Simulation summary

| crystal | symmetry | case | functional | remark | result | experimental value |
|---|---|---|---|---|---|---|
| Mg4PbP2As2 | No. 123 | neutral interstitial F atom (F_i), relative to the pure elements, supercell of 36 atoms | GGA-PBEsol | - | formation energy E_f -2.7 eV | - |
| (111)-oriented body-centered cubic molybdenum surface | - | 12.8-Å-thick slab | spline MEAM (force field) | - | γ_surf 3.2 J/m^2 | Mo (bcc, Im-3m): mean surface energy = 2.2 J/m² |
| zinc gallium selenide | No. 82 | Zn-site In (In_Zn), biaxial ε∥ = +3% on (001), doping level 1/5 | MACE-MPA-0 (machine-learned potential) | - | energy of substitution 0.3 eV | - |
| ordered Ge0.5Si2.5N4 | No. 6 | N-site S (S_N) (site 3 of 8), on 1 of 16 sublattice sites | PBE+D3(BJ) | - | total magnetic moment per cell 0.999 μB; maximum atom-resolved spin moment 0.086 μB | - |
| W2MoGeSi5 | Cm | neutral Si vacancy (next to 1 Ge, 1 Mo, 4 Si and 4 W), 27-atom cell | GGA-PBEsol | - | electronic density of states near the Fermi level (within about 0.4 eV) 0.362 states/eV per atom | - |
| Hf3S4Se2 | No. 164 | - | HSE06@PBE | - | calculated maximum gap around the Fermi energy 0.862 eV; calculated energy gap between occupied and unoccupied states 0.862 eV | - |
| VSnS4 | No. 10 | nanosheet, 2-layer | PBE+D3(BJ) | - | electronic density of states near the Fermi level (within about 0.2 eV) 0.373 states/eV per atom; spin polarization ratio near the Fermi energy 67.96 %; maximum atom-resolved spin moment 0.697 μB | - |
| ordered Ge0.25Si0.75O2 | No. 10 | neutral O vacancy (V_O) (site 2 of 4), relative to the pure elements, supercell of 48 atoms | SevenNet-0 (machine-learned potential) | - | formation energy E_f 4.4 eV | - |
| Ti3Nb2CN4 | No. 8 | - | AM05 | - | electronic density of states near the Fermi level (within about 0.4 eV) 0.398 states/eV per atom | - |
| In3GaP3Sb | Pm | neutral In interstitial, 32-atom cell | HSE | doubtful | total magnetic moment per cell 0.000 μB; maximum atom-resolved spin moment 0.000 μB | - |
| (100)-oriented orthorhombic magnesium silicon nitride surface | - | 5.3-Å-thick slab | PBE0@PBE | - | calculated Eg 4.3 eV | bulk MgSiN2 (wurtzite-type superstructure, orthorhombic, Pna21): band gap = 5.6 eV (powder, X-ray absorption and emission spectroscopy) |
| SnPtS2Se2 | No. 6 | nanosheet, number of layers: 1 | rev-vdW-DF2 | doubtful | valence band maximum below the vacuum level 5.6 eV | - |
| ordered W1.5Mo0.5CrN3 | No. 146 | - | GGA-PBE | doubtful: it includes the strain energy of another functional's geometry | mixing enthalpy with respect to R3 WMoN2 and R3 WCrN2 10.69 meV atom⁻¹ | - |
| Zn5S4Te | I-4m2 | - | PET-OMat-S (machine-learned potential) | - | C44 37.96 GPa; Poisson's ratio (Hill) 0.296; longitudinal acoustic velocity (polycrystalline average) 4.772 km/s; vt (polycrystal) 2.567 km/s; Debye characteristic temperature from elastic data 304.9 K | - |
| SnSi2C3 | No. 156 | - | r2SCAN0 | - | calculated Eg 2.4 eV | - |
| Cu3TaSeS3 | No. 160 | - | PET-OMat-S (machine-learned potential) | - | K0 37 GPa | - |